How well do first-principles methods describe Gd2NiMnO6 (P21/c)?

Net moment
- calculated, PBE: 0.9 μB/atom
- calculated, PBE+U: 1.9 μB/atom
- expt.: 1.89 μB (saturation moment per atom, monoclinic double perovskite P21/n, ceramic, 2 K, SQUID-VSM isothermal magnetisation)